DFT results

optB88-vdW gives ClI2Sb in Immm, No. 71 a formation energy from the elements of -0.54 eV/atom.

DFT (r2SCAN) gives CuLuS3Zn in R3m, No. 160 a formation energy from the elements of -1.33 eV/atom.

DFT (r2SCAN) gives Sn6As2P3S in Cmmm a formation energy from the elements of -0.06 eV/atom.

DFT (r2SCAN) gives Cu4Se4Sr in R-3m, No. 166 a formation energy from the elements of -0.57 eV/atom.

DFT (r2SCAN) predicts that Hg3Li in Pm-3m, No. 221 has a formation energy from the elements of -0.18 eV/atom. Measurements on Hg3Li (P63/mmc) find a formation enthalpy of -110 kJ/mol, or -0.29 eV per atom (give or take 0.022, at 291 K).

DFT (r2SCAN) predicts that SrScHO2 in P4/mbm has a formation energy from the elements of -2.68 eV/atom.

DFT (r2SCAN) predicts that Fe3Si in Fm-3m has a formation energy from the elements of -0.20 eV/atom. In the lab, Fe3Si (Fm-3m) shows a formation enthalpy of -93.8 kJ/mol (298 K).

DFT (r2SCAN) predicts that MoS2Se2Ta in P-6m2, No. 187 has a formation energy from the elements of -0.97 eV/atom.

rev-vdW-DF2 gives β-In2Se3 a formation energy from the elements of -0.48 eV/atom. In the lab, In2Se3 (hexagonal) shows a formation enthalpy of -326 kJ/mol.

DFT (r2SCAN) predicts that Ag5Te2Br in Pnma has a formation energy from the elements of -0.19 eV/atom.

DFT (r2SCAN) gives SrPt in Pm-3m a formation energy from the elements of -0.79 eV/atom.

r2SCAN+rVV10 predicts that AsCdSb7 in Cm, No. 8 (spin-restricted) has a formation energy from the elements of 0.00 eV/atom.

r2SCAN+rVV10 predicts that ClGeI2Tl in Pc, No. 7 has a formation energy from the elements of -0.65 eV/atom.

r2SCAN+rVV10 predicts that Cs2Ge2Hg3S8 in P-1, No. 2 has a formation energy from the elements of -0.67 eV/atom.

DFT (r2SCAN) gives CuScS2 in R-3m a formation energy from the elements of -1.40 eV/atom.

DFT (r2SCAN) predicts that BaMg4P in Cmcm, No. 63 has a formation energy from the elements of -0.40 eV/atom.

r2SCAN+rVV10 predicts that BaBiCdP in P4/nmm, No. 129 has a formation energy from the elements of -0.73 eV/atom.

DFT (r2SCAN) gives Hf3N5Ta in Cm, No. 8 a formation energy from the elements of -1.69 eV/atom.

DFT (PBEsol) predicts that Al3SiTh3 in Imm2, No. 44 has a formation energy from the elements of -0.44 eV/atom.

r2SCAN+rVV10 gives ordered K0.5Na0.5BeF3 in Cm, No. 8 a formation energy from the elements of -3.35 eV/atom.

r2SCAN+rVV10 gives Cu2Si2Th in I4/mmm, No. 139 a formation energy from the elements of -0.61 eV/atom.

DFT (PBE) predicts that Ir4Na3Sb4 in I-43m, No. 217 has a formation energy from the elements of -0.24 eV/atom.

DFT (r2SCAN) gives Na20Sr6P3 in P-3 a formation energy from the elements of -0.32 eV/atom.

r2SCAN+rVV10 gives SbSn in R3m, No. 160 a formation energy from the elements of 0.02 eV/atom.

r2SCAN+rVV10 gives Nb2S4Zn in Pmc21, No. 26 a formation energy from the elements of -1.14 eV/atom.

rev-vdW-DF2 predicts that F6GeHg3 in C2/m, No. 12 has a formation energy from the elements of -1.76 eV/atom.

DFT (r2SCAN) gives PdSSe in P213, No. 198 a formation energy from the elements of -0.26 eV/atom.

DFT (r2SCAN) predicts that NaS5ScZn3 in R3m, No. 160 has a formation energy from the elements of -1.36 eV/atom.

DFT (r2SCAN) predicts that AcSe2Tl in I41/amd, No. 141 has a formation energy from the elements of -1.63 eV/atom.

DFT (r2SCAN) predicts that AlCY in Cmcm, No. 63 has a formation energy from the elements of -0.33 eV/atom.

DFT (r2SCAN) predicts that LuNiSi2 in Cmcm, No. 63 has a formation energy from the elements of -0.81 eV/atom.

r2SCAN+rVV10 predicts that Li2Si6O13 in Cc has a formation energy from the elements of -2.94 eV/atom.